{"compound": "trigonal Fe3GeNi6Si2", "space_group": "#164", "method": "MACE-MPA-0 (machine-learned potential)", "energy of formation [eV/atom]": -0.20}
{"compound": "monoclinic GeNi8Si7", "space_group": "#6", "method": "DFT-LDA", "remark": "doubtful: it includes the strain energy of another functional's geometry", "energy of formation [eV/atom]": -0.55}
{"compound": "MgAl2N2F2", "space_group": "F-43m", "method": "PBE+D3(BJ)", "remark": "doubtful: it includes the strain energy of another functional's geometry", "energy of formation [eV/atom]": -1.76}
{"compound": "rhombohedral BrGa2P", "space_group": "#160", "method": "r²SCAN", "remark": "doubtful: it includes the strain energy of another functional's geometry", "energy of formation [eV/atom]": -0.34}
{"compound": "BiRuO3", "space_group": "P4mm", "method": "MACE-MPA-0 (machine-learned potential)", "remark": "doubtful: it includes the strain energy of another functional's geometry", "energy of formation [eV/atom]": -0.97}
{"compound": "monoclinic Hf4SSe7", "space_group": "#8", "method": "LAK", "remark": "doubtful: it includes the strain energy of another functional's geometry", "energy of formation [eV/atom]": -1.49}
{"compound": "tetragonal C2HfTa", "space_group": "#123", "method": "MACE-MPA-0 (machine-learned potential)", "energy of formation [eV/atom]": -0.87}
{"compound": "orthorhombic Al3AsP2", "space_group": "#20", "method": "GGA-PBE", "remark": "doubtful: it includes the strain energy of another functional's geometry", "energy of formation [eV/atom]": -0.58}
{"compound": "rhombohedral KNbO3", "space_group": "R3m", "method": "GGA-PBEsol", "energy of formation [eV/atom]": -2.72, "experiment": "KNbO3 (orthorhombic perovskite, Amm2): formation enthalpy -2.769 eV/atom (powder, 298 K, oxide melt solution calorimetry with thermochemical cycle)"}
{"compound": "BaAl2SnO6", "space_group": "P4/mmm", "method": "LAK", "remark": "doubtful: it includes the strain energy of another functional's geometry", "energy of formation [eV/atom]": -2.47}
{"compound": "rhombohedral Mg3SeTe3Zn", "space_group": "#160", "method": "AM05", "energy of formation [eV/atom]": -0.75}
{"compound": "trigonal In2LaO6Sc", "space_group": "#164", "method": "WC", "remark": "doubtful: it includes the strain energy of another functional's geometry", "energy of formation [eV/atom]": -2.52}
{"compound": "trigonal CdMgO4Sn2", "space_group": "#156", "method": "GGA-PBE", "energy of formation [eV/atom]": -1.35}
{"compound": "tetragonal N2ScY", "space_group": "#123", "method": "PBE+D2", "energy of formation [eV/atom]": -1.84}
{"compound": "ReSSe", "space_group": "R3m", "method": "PBE+D3(BJ)", "energy of formation [eV/atom]": -0.26}
{"compound": "trigonal C2Nb6O5W", "space_group": "#156", "method": "GGA-PBE", "remark": "doubtful: it includes the strain energy of another functional's geometry", "energy of formation [eV/atom]": -1.16}